DFT results

With revPBE+D3, we obtain for nantokite (copper(I) chloride) an electronic dielectric constant of 5.00. Measurements on CuCl (F-43m) find an electronic permittivity of 3.7. With DFT (LDA), we obtain for B32 InLi an incompressibility of 44 GPa. In the lab, it shows a bulk modulus of 39 GPa (NaTl type). Calculations on rock-salt palladium hydride with revTPSS yield a cell parameter a of 4.081 angstrom. In experiments on PdH (Fm-3m), a = 4.1 Å (NaCl type, approximate value). Calculations on barium manganese arsenide (space group I4/mmm) with AM05 yield a volume of 20.9 Å³/atom. Calculations on Y3Sc2Al3O12 (space group Ia-3d) with rVV10 yield a volume of 12.1 Å³/atom. Experimentally, it has a volume of 11.55 Å³/atom (diffraction). With DFT-PBE, we obtain for A15 AlMo3 (space group Pm-3n) a volume of 15.3 Å³/atom. Calculations on full-Heusler SnMnRh2 with BLYP yield a volume of 16.3 Å³/atom. In the lab, it shows a volume of 15.20 Å³/atom (diffraction). With r2SCAN+rVV10, we obtain for pyrite-type PtSb2 (space group Pa-3) a cell parameter a of 6.478 angstrom. Experimentally, it has a = 6.43 Å (powder X-ray diffraction with silicon standard). With r2SCAN with spin-orbit coupling, by independent particles and with the shift to HSE06's gap, where absorption reaches 1 per μm, we obtain for rock-salt barium oxide (space group Fm-3m) (geometry optimized with r2SCAN) a calculated optical bandgap (Eg^opt) of 3.51 eV. Measurements on BaO (Fm-3m) find a band gap of 3.98 eV (NaCl structure, 2 K, direct, at X). Calculations on K2ZnSn2Se6 (space group P4/ncc) (on the r2SCAN+rVV10 structure) with HSE06 with spin-orbit coupling yield a calculated band gap of 2.42 eV. In experiments on K2ZnSn2Se6 (tetragonal), the band gap is 1.71 eV. With HSE06+D3, we obtain for corundum-type Ta2Mg4O9 (remark: of the electrons alone, at long wavelengths) a n of 1.86 and an optical anisotropy Δn of 0.0211. Calculations on Sr2SnS3F2 (space group Pnma) with RPBE yield a volume of 22.9 Å³/atom. Experiment gives it a volume of 20.79 Å³/atom (diffraction).